full-Heusler MnCo2Si, (111) plane strained biaxially by -2%
functional: hybrid DFT (HSE06)
calculated band gap: 0.00 eV
expt.: unstrained MnCo2Si (full-Heusler, Fm-3m): band gap 0 eV (metallic, no gap)

Au5 Ni1 Sb1 (P4/mmm, #123)
functional: hybrid DFT (HSE06)
remark: doubtful
transverse sound velocity v_t of the polycrystalline aggregate: 1.321 km s⁻¹
elastic Debye temperature θ_D: 167.8 K

La2Zr2S7 (Fd-3m)
functional: MS0
E_f: -1.96 eV atom⁻¹

Cs1 I3 Ti1 (P63/mmc, #194), +2% biaxial (10-10) strain at constant perpendicular cell length
functional: DFT (r2SCAN)
spin polarization P close to the Fermi level: 100 %
largest atomic spin magnetic moment: 1.365 μB

ordered Sn0.6Ge0.4 (Imm2, #44), uniaxial strain ε = -0.5% along [001]
functional: DFT (r2SCAN)
longest Sn–neighbour distance in the first coordination sphere: 2.825 Å
mean transverse normal strain: 0.150 %

3R-LaCuO2, (11-20) plane strained biaxially by +1.5%
functional: hybrid DFT (HSE06)
V/N: 18.4 Å³ per atom
expt.: unstrained LaCuO2 (R-3m): volume 18.10 Å³/atom (diffraction)

Au3 Cu7 (C2/m, #12), uniaxial strain ε = +1.2% along [100]
functional: EAM (force field)
strain energy: 0.752 meV atom⁻¹
σ (uniaxial, tension positive): 1.500 GPa

Ir1 O6 Rb1 Sb1 (P312, #149), +3.6% [11-20]/[0001] shear strain
functional: hybrid DFT (HSE06)
magnetization M: 0.33 Bohr magnetons per atom

C2H6N4Se2 (P21/c), +1.5% biaxial strain in the (001) plane
functional: DFT (r2SCAN)
m_h* (harmonic average over directions): 1.365 m_e

ZrRhPdPt (Pmmm)
functional: DFT (r2SCAN)
V/N: 15.8 Å³ per atom

WCo3 (P-6m2)
functional: r²SCAN+SOC
magnetization M: 1.18 Bohr magnetons per atom

Mg1 Pb1 Se1 Te1 (Pmn21, #31)
functional: PET-OMat-S (machine-learned potential)
remark: without LO-TO splitting
maximum zone-center phonon frequency (no LO-TO splitting): 276 1/cm